First-principles data

Within AM05, MgPd2Ag (space group Fm-3m, No. 225) is found to have a calculated band gap of 0.00 eV. Within HSE06, TaMnSe5 (space group P21/m) (+0.75% uniaxial strain along [010]) (remark: not the ground state) is found to have a calculated band gap of 0.00 eV. Within PBEsol, Ir3Te2 (space group R32, No. 155) is found to have a calculated band gap of 0.00 eV. Within HSE06, alpha-Sr2VO4 (+1.5% biaxial strain in the (001) plane) is found to have a calculated band gap of 0.00 eV. In the lab, Sr2VO4 (I4/mmm) shows a band gap of 0.2 eV (film, optical conductivity). Within r²SCAN, Au5NiBi (space group P4/mmm, No. 123) is found to have a calculated band gap of 0.00 eV. Within PBEsol+DMFT, Ta4CrW3N4 (space group I4mm, No. 107) (+1.5% biaxial strain in the (001) plane) is found to have a calculated band gap of 0.00 eV. CoNi2Cd (space group P4/mmm) was studied in MS-B86bl, where its calculated band gap equals 0.00 eV. BeCu2GeSe4 (space group Ama2, No. 40) was studied in HSE06, where its calculated band gap equals 0.00 eV. Within HISS, AuAl (space group P21/m) is found to have a calculated band gap of 0.00 eV. Experimentally, it has a band gap of 0 eV (monoclinic B31, metallic, no gap). Mg4Pt2PdAg (space group R-3m, No. 166) was studied in r2SCAN+rVV10+SOC, where its calculated band gap equals 0.00 eV. Within HSE06, AgAlSe2 (space group P-4m2, No. 115) (-1.5% biaxial strain in the (001) plane) is found to have a calculated band gap of 1.89 eV. In the lab, unstrained AgAlSe2 (chalcopyrite, I-42d) shows a band gap of 2.55 eV. Within r2SCANh, CuGaAs2Se6 (space group P-31c, No. 163) is found to have a calculated band gap of 0.61 eV.